Simulation summary

Calculations on TlInAsBr [Fmmm] with PBEsol yield a formation energy of -0.28 eV/atom.

With PBEsol, we obtain for CsPt$_2$Se$_3$ [R$\bar{3}$m] a formation energy of -0.65 eV/atom.

Calculations on AlB$_5$N$_6$ [Amm2] with PET-OMAD-S+D3(BJ) (machine-learned potential) yield a formation energy of -1.09 eV/atom.

With LDA, we obtain for ScGaO$_3$ [R$\bar{3}$] a formation energy of -3.01 eV/atom.

Calculations on Cr$_3$P [I$\bar{4}$2m] with PBE (remark: doubtful: it includes the strain energy of another functional's geometry) yield a formation energy of -0.32 eV/atom. When Cr3P (I-4) is measured, the formation enthalpy is -184.2 kJ/mol (powder, 298.15 K, Knudsen effusion and DSC).

Calculations on Na$_2$MnCoAs$_2$ [P$\bar{4}$m2] with PET-OMat-S (machine-learned potential) yield a formation energy of -0.35 eV/atom.

Calculations on SnGeSi6 [Pm] with LDA yield a formation energy of 0.08 eV/atom.

With PBEsol, we obtain for AuAgCl2 [R3m] a formation energy of -0.13 eV/atom.

Calculations on HfZr3Si4 [Pmmn] with optB88-vdW (remark: doubtful: it includes the strain energy of another functional's geometry) yield a formation energy of -0.49 eV/atom.

Calculations on zinc-blende MoN with LDA yield a formation energy of -0.42 eV/atom. When MoN (phase not stated) is measured, the formation enthalpy is -17 kcal/mol.

With PBE, we obtain for HfNb$_5$N$_6$ [P$\bar{6}$m2] (remark: doubtful: it includes the strain energy of another functional's geometry) a formation energy of -1.21 eV/atom.

Calculations on In$_2$GaAl$_2$Sb$_5$ [Imm2] with MACE-MPA-0 (machine-learned potential) yield a formation energy of -0.14 eV/atom.

With LDA, we obtain for GaYN$_2$ [Cm] a formation energy of -1.36 eV/atom.

Calculations on CuNi [P4/nmm] with PBEsol (remark: doubtful: it includes the strain energy of another functional's geometry) yield a formation energy of 0.04 eV/atom.

Calculations on NbTaV$_2$Si$_4$ [Pmmm] with PBEsol yield a formation energy of -0.34 eV/atom.

With PBEsol, we obtain for IrCoGe [P6$_3$/mmc] a formation energy of -0.14 eV/atom.

Calculations on orthorhombic NiGe [Pnma] with PBE yield a formation energy of -0.31 eV/atom.

With PBEsol, we obtain for ZrWTe$_8$ [P422] (remark: doubtful: it includes the strain energy of another functional's geometry) a formation energy of -0.29 eV/atom.

Calculations on ordered Cd$_{1.5}$Mg$_{1.5}$P$_2$ [P$\bar{4}$2m] with PBE yield a formation energy of -0.19 eV/atom.

With LDA, we obtain for CuScO$_2$ [P4/mmm] a formation energy of -2.14 eV/atom.

With WC, we obtain for Pt$_2$BeGa [Fm$\bar{3}$m] a formation energy of -0.56 eV/atom.

With PET-OMAD-S (machine-learned potential), we obtain for Li$_2$MgI$_4$ [P$\bar{4}$2m] a formation energy of -1.25 eV/atom.

With r2SCAN, we obtain for CoAgSn$_8$ [C222] a formation energy of 0.10 eV/atom.

With PBE, we obtain for AgCu$_3$O$_2$ [R$\bar{3}$m] a formation energy of -0.32 eV/atom.